First-principles data

Crystal, Space group, Case, Method, Remark, Result, measured
Hf2TiCN2, I4mm, biaxially strained by -0.5% in the (001) plane, MACE-MPA-0 (machine-learned potential), -, "energy relative to the unstrained cell 1.074 meV/atom; mean in-plane stress, positive in tension -3.095 GPa", -
Sr2TiSnO6, P4mm, biaxially strained by +0.75% in the (001) plane, RPBE, -, hole mass (harmonic mean over directions) 1.103 m_e, -
Pd2Si, P63/mmc, -, r²SCAN+rVV10, -, calculated band gap 0.00 eV, "Pd2Si (P-62m): band gap 0 eV (a metal, no gap)"
TaSi2C3, P3m1, -, TPSS, doubtful, density of states within about 0.4 eV of the Fermi level 0.195 states/eV per atom, -
MnFeNi, Imm2, -, DFT (PBEsol), doubtful, mean Fermi velocity 2.168 10⁵ m/s, -
Ca2HfZrS6, R3, at 4 GPa, PET-OMAD-S (machine-learned potential), -, volume 21.8 Å³/atom, -
CaCd2As2, P-3m1, biaxially strained by +3% in the (0001) plane, LAK, doubtful: the result may have an error that comes from the set-up or the analysis; without LO-TO splitting, highest zone-center phonon 177 cm-1, -
MgCdZnO3, P3m1, biaxially strained by -1% in the (0001) plane, HSE06@PBE, -, calculated band gap 2.74 eV, -
ScInN2, R-3m, biaxially strained by +1.5% in the (0001) plane, AM05, without LO-TO splitting, highest zone-center phonon 555 cm-1, -
PbZrO3, Pm-3m, in the PbTiO3 lattice, DFT (PBE), -, lowest optical phonon at the zone centre (negative if imaginary) -179.3 cm⁻¹, -
SiGe, Pmma, -3% biaxial strain in the (100) plane, Tersoff (force field), -, volume 20.4 Å³/atom, -
FeSO4, Pnma, +2% uniaxial strain along [001], DFT (PBEsol), -, volume 11.7 Å³/atom, "unstrained FeSO4 (Pnma): volume 11.81 Å³/atom (293 K, diffraction)"
Ca2V3Ag2O10, I4/mmm, -, PBE+U, -, largest spin moment on one atom 0.460 μB, -
Sr2RuNbO6, P4/mmm, -, HSE06 hybrid DFT, -, magnetic moment 0.11 μB/atom, -
Al2PAs, R3m, biaxially strained by +3% in the (0001) plane, GFN1-xTB (tight binding), -, volume 22.4 Å³/atom, -
Zn2GeSiN4, Pc, +1.5% biaxial strain in the (001) plane, PBE+D3, -, hole mass (harmonic mean over directions) 1.081 m_e, -
Mo3O, P-31c, -, DFT (PBE), doubtful: it includes the strain energy of another functional's geometry, formation energy -0.26 eV/atom, -
KMgYN2, P-4m2, at 4 gigapascals, TPSS, -, electron effective mass 0.33 m_e, -
Ga7AlP8, P-4m2, in the Ga7AlAs8 lattice, DFT (PBEsol), -, lowest optical phonon at the zone centre (negative if imaginary) 51.88 cm⁻¹, -
VCoSi, F-43m, -3% biaxial (001) strain at constant perpendicular cell length, DFT (PBEsol), without LO-TO splitting, highest zone-center phonon 418 cm-1, -
LiMnSi2O6, C2/c, -, PBE+U, -, largest spin moment on one atom 3.880 μB, -
Sc3AlN4, P21/m, -, mBJ, -, hole mass (harmonic mean over directions) 0.480 m_e, -
Tl3SbS3, R3m, +0.75% [11-20] uniaxial strain, DFT (PBEsol), -, lattice constant c 7.345 Å; density 7.354 g/cm³; mean distance to the nearest neighbour 2.685 Å; shortest distance from Sb to its first shell of neighbours 2.456 Å; longest distance from Sb to its first shell of neighbours 2.458 Å; mean transverse strain -0.219 %, "unstrained Tl3SbS3 (R3m): a = 9.519, c = 7.364 Å (diffraction)"
GaB6As5Sb2, R3m, -, DFT (PBEsol), -, density of states within about 0.4 eV of the Fermi level 0.047 states/eV per atom, -